Calculated properties

Formula; Symmetry; System; measured; Functional; Remark; net magnetization [μ_B/atom]
NpMn₂Ge₂; I4/mmm, no. 139; -; -; HSE12s; not the ground state; 2.49
murdochite-type Mg₆MnO₈; -; +0.5% uniaxial strain parallel to [001]; -; r2SCAN meta-GGA; -; 0.20
HfPdMn; I4mm; -; -; PBEsol+SOC; -; 0.00
NpSe; Pm-3m, no. 221; -; -; DFT (PBEsol); -; 2.31
CeAu₂Si₂; I4/mmm, no. 139; -; -; MS2; -; 0.20
RbSbV₂O₆; I-42m, no. 121; -; -; DFT (PBEsol); -; 0.05
TiCu2Pt; P4/mmm; on the lattice of TiRu2Pt; -; r2SCAN-L; -; 0.27
Cu₂WO₅; C2/m, no. 12; -; -; r2SCAN meta-GGA; -; 0.12
RuAg₄Cu₅; P3m1, no. 156; -; -; DFT (PBEsol); doubtful; 0.03
SiMnSe4; C2/m; +1% biaxial strain in the (100) plane; -; HSE06 hybrid DFT; -; 0.50
fct FePt; -; +3% shear deformation between [110] and [001]; unstrained FePt (P4/mmm): net moment 1.7 μB/atom; DFT-LDA; -; 1.54
FeNiAs; P-62m; spins 120° order; -; WC; -; 0.00
NbFeNi; Pma2; -; -; HISS; -; 1.33
GdCN₂F; Cmcm, no. 63; lattice fixed to that of LaCN₂F; -; HSE06 hybrid DFT; -; 1.40
NiTiO₃; R32, no. 155; (0001) plane strained biaxially by -1.5%; unstrained NiTiO3 (R-3): saturation moment per atom 0.446 μB (in a saturating field, 1.5 K, pulsed-field magnetisation); DFT (PBEsol); not the ground state; 0.40
RuI₃; P-31m, no. 162; -; -; r2SCAN meta-GGA; -; 0.25
CrRhNi2; F222; +1.2% biaxial strain in the (001) plane; -; r2SCAN meta-GGA; doubtful; 0.00
SrCo₂O₃; Cmmm, no. 65; -; -; r2SCAN+SOC; doubtful; 0.47
Ti₃Co₃NiPtAl₂; Cm, no. 8; -; -; DFT (PBEsol); -; 0.08
RuCo₅Al₄; P4/mmm, no. 123; pressurized to 5 GPa; -; r2SCAN meta-GGA; -; 0.38
MnCu₄ZnGaSn; P4/mmm, no. 123; -; -; PBEsol+SOC; -; 0.46
HfMnIr₂; Fm-3m, no. 225; -; -; OFR2; -; 1.23
FeSe; P6₃/mmc, no. 194; -; -; HSE12s; not the ground state; 1.69
VFeRhPt; Pmmm, no. 47; -; -; OFR2; doubtful; 0.42